r²SCAN run on a-InGaZnO4 obtained at a quenching rate of 270 K ps⁻¹, O atom (bonded to 1 Ga and 2 Zn at 1.79 to 1.95 Å), pristine structure from quench run 7 (remark: such values missed their lab check; a learned potential made the glass) finished: C_Q(¹⁷O) = 5.19 MHz, quadrupolar asymmetry = 0.63
r²SCAN + a Boltzmann size-effect model run on LuNi2Ge2 (space group I4/mmm), (101) top surface, current in that plane and perpendicular to [010], single crystal with fully diffuse surfaces (remark: not checked against measurements; its bulk resistivity comes from a calculation that missed its lab check) finished: electrical resistivity as a 5 nm thin film at 295 K = 26.6 μΩ-cm, electrical resistivity as a 10 nm thin film at 295 K = 22.0 μΩ-cm, electrical resistivity as a 20 nm thin film at 295 K = 19.8 μΩ-cm
transition-state theory on HSE06-D3(BJ)//r²SCAN+rVV10 with a ωB97M-V cluster correction run on a-SiO2 with 4.1 F atoms/nm², etch step (*O)2SiF2 + HF(g) + HF(g) → (*O)SiF3 + *OH + HF(g) (HF breaking the Si-O back bond, with a second HF as the proton's relay), site: Si, initial bonds: F 1.56 Å, F 1.58 Å, O 1.60 Å, O 1.61 Å, bond broken: 1.61 Å, cell area: 1.45 nm² (remark: r2SCAN+rVV10 missed its lab check on barriers; a lower adsorbed state, with the proton already passed, may exist; one patch of a glass that a learned potential made; one site of one small amorphous model; the surface is metastable, as it has a lower form) finished: log10 k (k in s⁻¹, reaction from the adsorbed state, 25 °C) = 0.1, log10 k (k in s⁻¹, reaction from the adsorbed state, 250 °C) = 5.0, log10 k (k in s⁻¹, reaction from the adsorbed state, 600 °C) = 7.6
GGA-PBEsol run on beta-Ga2O3 (space group C2/m), Co on Ga's site, octahedral Ga site, neutral finished: on-site force constant of Co along the softest direction = 25.3 eV/Å², intermediate principal value of the onsite force-constant tensor Φii of the cobalt atom = 29.5 eV/Å², largest eigenvalue of the on-site force-constant matrix of Co = 29.6 eV/Å²
B3LYP-D4/C-PCM run on third transition state in the aqueous cleavage of the Si-Si bond of Si(OH)2-Si on an edge of a ten-atom cage cut from silicon and capped with H, as on a (100) face (a cluster model of silicon) by HF2⁻, 3 further explicit waters, etchant at 1 mol/L, associative path; at this point: 3 H transfers finished: Si–Si distance to the leaving group = 4.163 angstrom, imaginary-mode frequency νi (magnitude) = 1081 cm-1
transition-state theory on ωB97M-V//r²SCAN+rVV10 run on AlN(0001) surface terminated by NH2 on three quarters of the top Al and by NH3 on the remaining quarter, reaction N-H* + MoO2(acac)2 → N-MoO2(acac)* + Hacac (MoO2(acac)2 = bis(acetylacetonato)dioxomolybdenum), 10 Pa gas pressure, 1.00 nm² cell (remark: r2SCAN+rVV10 missed its lab check on sticking probabilities; a higher saddle may lie on the way; an unconfirmed saddle; an upper limit; crowded by its periodic images; from a constrained structure, not a true saddle; the polar slab has an unscreened field) finished: Ea(from adsorbed state, 250 °C) in the Arrhenius rate law = 1.90 eV, log k (base 10, k in s⁻¹) for the surface reaction from the adsorbed state at 250 °C = -6.6
r²SCAN+rVV10 run on clean tungsten (110) surface, reaction Ru(tmm)(CO)3 → C7H5O3Ru* + H* (by C-H scission; Ru(tmm)(CO)3 = tricarbonyl(trimethylenemethane)ruthenium) at a full inhibitor layer of butanal (bound by butanal → C4H7O* + ½ H2; 4.0 per nm²), 1.48 nm² surface unit cell (remark: an unconfirmed saddle; the inhibitors move aside, over an unknown barrier) finished: net Bader charge of the reacting C atom at the TS = -0.59 e, net Bader charge of the reacting H atom at the TS = -0.17 e
r²SCAN run on amorphous In-Ga oxide (In:Ga = 3:1), Ga atom (bonded to 4 O; 2.80 Å from the defect) at interstitial H (charge -1; as a hydroxyl; nearest metals Ga at 2.4 Å, Ga at 2.5 Å, In at 2.7 Å, Ga at 2.8 Å and In at 3.0 Å) (remark: such values missed their lab check; a learned potential made the glass; it may ionize in a larger cell; metals trap two of the electrons, and in HSE06 such forms are almost never as stable as charge +1; includes a lasting rearrangement of the glass) finished: C_Q(⁷¹Ga) = 19.9 MHz, quadrupolar asymmetry = 0.48
r²SCAN run on monoclinic hafnium oxide (space group P2_1/c, no. 14), Hf-site B (BHf), charge 0, C1 symmetry, local vibrational mode: the highest of 3, mainly a stretch of O-B finished: kinetic energy distribution (KED) fraction for the B atom in the defect = 0.74, modal KE fraction (O neighbour, 1.36 Å from defect B) = 0.18, modal KE fraction (O neighbour, 1.38 Å from defect B) = 0.05
r²SCAN run on HgTl (space group Pm-3m, no. 221) finished: a = 3.833 angstrom [experimental value: a = 3.715 Å (diffraction)]
ωB97M-V//ωB97X-D3(BJ) run on gas-phase EI fragmentation pathway AlCl(NH2)2 + e⁻ → Al(NH2)2 + Cl⁺ + 2e⁻ (remark: not checked against measurements) finished: thermochemical reaction threshold ΔE(0 K) = 18.35 eV
r²SCAN+rVV10 run on hydroxylated wurtzite ZnO(10-10) surface with 3.0 terminal OH, 3.0 bridging OH and 3.0 adsorbed H2O per nm², band of the Zn-O stretch of OH bonded to Zn (mixed with the torsion of OH bonded to Zn; 4 modes per cell), 1.3 nm² supercell (remark: such values missed their lab check in r2SCAN+rVV10) finished: harmonic wavenumber of the lowest mode in the band = 472 cm-1, harmonic vibrational frequency of the band's highest mode = 482 cm-1
ωB97M-V//ωB97X-D3(BJ) run on gas-phase insertion Pt(CH3)3Cp + SiH2 → Pt(SiH2CH3)(CH3)2Cp finished: κ_Eck at 100 °C for the highest-lying TS = 1, κ_Eck at 200 °C for the highest-lying TS = 1, κ_Eck at 300 °C for the highest-lying TS = 1, κ_Eck at 400 °C for the highest-lying TS = 1
r²SCAN run on gallium arsenide (space group F-43m, no. 216), relaxed (111)[11-2] shear, constant hydrostatic P = 8 GPa, stress and strain measured from the pressurized state finished: shear-induced dilatation at 21% shear strain = -1.1 %, shear-induced dilatation at 24.5% shear strain = -1.6 %, shear-induced dilatation at 28% shear strain = -2.2 %, shear-induced dilatation at 31.5% shear strain = -2.8 %, shear-induced dilatation at 35% shear strain = -3.6 %
r²SCAN+rVV10 run on a free-standing (111) film of 5 cation layers cut from polar orthorhombic (Pca21) ZrO2, polar axis c, with 4 × (O replaced by NH) on each face per 46 Å² cell (remark: not checked against measurements; sensitive to the arrangement of H; the k-mesh can miss a band edge) finished: ionization potential (IP) on the positive-polarization side = 4.07 eV, E_vac − E_VBM at the negative polar surface = 5.34 eV, electron affinity χ of the positively poled surface = 1.15 eV, P− surface electron affinity = 2.43 eV, calculated band-gap energy (counting any surface states) = 2.92 eV
RPBE//rev-vdW-DF2 run on *HCO → *CH + *O on t-MoSi2(112) (tetragonal phase, Si-terminated) (remark: not checked against measurements; the surface itself rearranges) finished: reaction energy for separately adsorbed reactants and products = -1.24 eV
PBE0-D3(BJ) run on gas-phase reaction Ga(tfac) → Ga + tfac, tfac: trifluoroacetylacetonato finished: minimum Ga-O distance to the leaving ligand in the reactant = 2.057 angstrom, longest Ga-O contact to the leaving ligand before dissociation, in the reactant = 2.063 angstrom, total bond order to the leaving ligand (Wiberg-Mayer analysis) = 0.96, sum of Bader atomic charges over the leaving ligand in the reactant = -0.76 e, bond snapping energy (electronic, unrelaxed fragments) = 482 kJ mol⁻¹
PBE0-D3(BJ) run on gas-phase reaction BiH2(OEt) → BiH2(OH) + C2H4 (remark: not checked against measurements) finished: HTS − H_reactants at 298 K, single step = 234.5 kJ mol⁻¹, ΔS^‡ for one step at 298 K, 1 bar = 8 J/(mol K)
r²SCAN run on a-In-Zn-O (cation ratio In:Zn = 1:3), O atom (bonded to 3 In and 2 Zn; to 3 In and 1 Zn without the defect; 3.13 Å from the defect) at an O vacancy (charge +2; the missing O was bonded to 2 In and 2 Zn; nearest metals In at 2.1 Å, Zn at 2.6 Å, Zn at 2.6 Å, In at 2.7 Å and Zn at 3.2 Å) (remark: not checked against measurements; a learned potential made the glass; includes a lasting rearrangement of the glass; without the cell's charged background, about 0.2 eV higher per unit of positive charge; with the core hole its sign may differ) finished: initial-state ΔBE(O 1s) vs. the O mean in the defect-free film = 0.86 eV, ΔEB(O 1s, initial state) with respect to the same site in the defect-free cell = 0.15 eV
HSE run on CuAu-I ordered InGaAs2, Ga vacancy next to In-site Si (VGa–SiIn), ordered alloy, lowest-energy configuration for each charge state (remark: it may have changed its form; not checked against measurements) finished: CTL (0/-1) referenced to the valence band edge, cell volume changed hydrostatically by -1.5% = 0.099 eV, ε(0/-1) − E_VBM at -2% biaxial (001) strain = 0.044 eV
ωB97M-V//ωB97X-D3(BJ) run on bond cleavage in gaseous CF3CH2I⁻ yielding CF3CHI⁻ and a neutral H atom, parent molecule: 1,1,1-trifluoro-2-iodoethane (remark: not checked against measurements) finished: 0 K dissociation energy = 3.30 eV
r²SCAN run on silicon (space group Fd-3m, no. 227), positive (interstitial-type) Frank partial with an Mo interstitial, Burgers vector 1/3⟨111⟩, line along ⟨110⟩, fault plane (111), core structure: 5/7 ring, with every atom fourfold, one defect per 15.4 Å of line finished: Mo nearest-neighbour distance at the dislocation core (q = 0) = 2.3 angstrom, net atomic charge of Mo at the dislocation core from Löwdin population analysis, charge state 0 = 0.17 e, distance from the dislocation core center to the most stable site, q = 0 = 0.9 angstrom, excess Voronoi volume of its most stable site in the clean dislocation core, for charge state 0 = 1.5 %
DD-RSH-CAM run on wurtzite GaN (space group P63mc), Ti on Ga's site (remark: less sure for a partly filled d or f shell; this method missed its lab check) finished: (+/0) defect level above the top of the valence band = 3.26 eV, (+/0) defect level below the bottom of the conduction band = 0.38 eV
rev-vdW-DF2 run on Al(N(CH3)2)(acac) adsorbed on Al-terminated RuAl(100), acac: acetylacetonate finished: net Bader charge of the adsorbate = -1.23 e, adsorption-induced work function shift Δφ for a surface area of 1.61 nm² per adsorbate = -0.33 eV, highest harmonic vibrational frequency of the adsorbate = 3048 cm-1